Computed values

Compound; Symmetry; Case; Functional; Result; experimental value
Mg2TeSe; P4/nmm, #129; 2:2 superlattice; PBE; "density ρ 4.433 g/cc; average nearest-neighbor distance 2.739 Å; lattice parameter along the a axis 4.082 Å; unit-cell edge length c 11.47 Å; average bond length from Se to its 6 closest atoms 2.823 Å; average bond length from Te to its 6 closest atoms 2.942 Å"; -
WSeS; P-3m1, #164; 2:2 superlattice; PBE+D3(BJ); "density ρ 8.769 g/cc; average nearest-neighbor distance 2.452 Å; lattice parameter along the a axis 3.215 Å; unit-cell edge length c 12.47 Å; average bond length from Se to its 3 closest atoms 2.529 Å; average bond length from S to its 3 closest atoms 2.413 Å"; -
Ru4Ir2CoNi; Pmmn; 2 + 2 superlattice; PBE; "density ρ 14.20 g/cc; average nearest-neighbor distance 2.623 Å; lattice parameter along the a axis 3.719 Å; cell parameter along the b axis 7.664 Å; unit-cell edge length c 7.437 Å; average bond length from Co to its 12 closest atoms 2.648 Å"; -
Li4GaBSb2; R-3m, #166; 2:2 superlattice; PBE; "density ρ 4.226 g/cc; average nearest-neighbor distance 2.707 Å; lattice parameter along the a axis 4.615 Å; unit-cell edge length c 44.97 Å; average bond length from Ga to its 8 closest atoms 2.883 Å; average bond length from B to its 8 closest atoms 2.763 Å"; -
Ir4Pd3Au3; Pmmm, #47; 1:1 superlattice; PBEsol; "density ρ 18.56 g/cc; average nearest-neighbor distance 2.696 Å; lattice parameter along the a axis 2.762 Å; cell parameter along the b axis 3.923 Å; unit-cell edge length c 13.86 Å; average bond length from Pd to its 12 closest atoms 2.760 Å"; -
ScNbRuFe; P4mm; -; PBEsol; "density ρ 8.208 g/cc; average nearest-neighbor distance 2.649 Å; lattice parameter along the a axis 3.092 Å; unit-cell edge length c 6.240 Å; average bond length from Nb to its 8 closest atoms 2.636 Å"; -
FeCo2BSn; P4/mmm, #123; -; PBE; "density ρ 8.633 g/cc; average nearest-neighbor distance 2.097 Å; lattice parameter along the a axis 3.865 Å; unit-cell edge length c 3.904 Å; average bond length from B to its 6 closest atoms 1.939 Å"; -
MnFeS2O8; Amm2, #38; 2:2 superlattice; PBE; "density ρ 3.395 g/cc; average nearest-neighbor distance 1.588 Å; lattice parameter along the a axis 13.60 Å; cell parameter along the b axis 5.340 Å; unit-cell edge length c 8.162 Å; average bond length from Mn to its 6 closest atoms 2.218 Å"; -
ZrTiSiGe; Pm, #6; -; r2SCAN; "density ρ 5.923 g/cc; average nearest-neighbor distance 2.583 Å; lattice parameter along the a axis 5.219 Å; cell parameter along the b axis 3.763 Å; unit-cell edge length c 6.847 Å; angle between the a and c axes of the conventional cell 90.24 degrees"; -
MgCdHg2Te4; Pm, #6; 1:1 superlattice; PBEsol; "density ρ 6.337 g/cc; average nearest-neighbor distance 2.805 Å; lattice parameter along the a axis 7.508 Å; cell parameter along the b axis 4.607 Å; unit-cell edge length c 7.942 Å; angle between the a and c axes of the conventional cell 90.03 degrees"; -
Sc2TaNbRu2Fe2; P4mm; 1 + 1 superlattice; PBEsol; "density ρ 9.433 g/cc; average nearest-neighbor distance 2.648 Å; lattice parameter along the a axis 4.372 Å; unit-cell edge length c 6.239 Å; average bond length from Ta to its 8 closest atoms 2.636 Å; average bond length from Nb to its 8 closest atoms 2.636 Å"; -
ZnGeAsP; I212121; 1 + 1 superlattice; r2SCAN; "density ρ 4.784 g/cc; average nearest-neighbor distance 2.375 Å; lattice parameter along the a axis 5.535 Å; cell parameter along the b axis 5.574 Å; unit-cell edge length c 10.97 Å; average bond length from P to its 4 closest atoms 2.362 Å"; -
Ti2NbVSi3Pd; Pmm2; 1 + 1 superlattice; PBEsol; "density ρ 6.332 g/cc; average nearest-neighbor distance 2.572 Å; lattice parameter along the a axis 3.427 Å; cell parameter along the b axis 4.136 Å; unit-cell edge length c 7.963 Å; average bond length from V to its 12 closest atoms 2.701 Å"; -
BaAgBi; P63/mmc, #194; -; PBEsol; "density ρ 7.864 g/cc; average nearest-neighbor distance 3.110 Å; lattice parameter along the a axis 4.921 Å; unit-cell edge length c 9.147 Å; average bond length from Bi to its 3 closest atoms 2.841 Å"; a = 4.949, c = 9.132 Å (powder XRD)
HfZrBr3Cl3; P-62m, #189; 2:2 superlattice; PBE+D3(BJ); "density ρ 4.522 g/cc; average nearest-neighbor distance 2.580 Å; lattice parameter along the a axis 6.569 Å; unit-cell edge length c 12.10 Å; average bond length from Zr to its 8 closest atoms 2.721 Å; average bond length from Hf to its 8 closest atoms 2.704 Å"; -
SiGe; Pmma, #51; 2:2 superlattice; PBE; "density ρ 3.814 g/cc; average nearest-neighbor distance 2.404 Å; lattice parameter along the a axis 3.957 Å; cell parameter along the b axis 3.963 Å; unit-cell edge length c 5.592 Å; average bond length from Si to its 4 closest atoms 2.404 Å"; -